Q: What does hybrid DFT (HSE06) give for C2H6TeSBr4 (space group No. 2)?
A: The calculated minimum vertical gap between the valence and conduction bands is 2.68 eV.

Task: estimate the hybrid DFT (HSE06) result for ReAlGe (space group I4mm).
Answer: calculated minimum vertical gap between the valence and conduction bands 1.12 eV

Task: estimate the hybrid DFT (HSE06) result for C6H5N3 (space group P21/m).
Answer: calculated minimum vertical gap between the valence and conduction bands 3.92 eV

As measured, BAs (F-43m) has a smallest direct gap of 4.12 eV (zinc blende, 300 K, spectroscopic ellipsometry).
Q: What does hybrid DFT (HSE06) give for cubic BAs (space group No. 216)?
A: The calculated minimum vertical gap between the valence and conduction bands is 4.11 eV.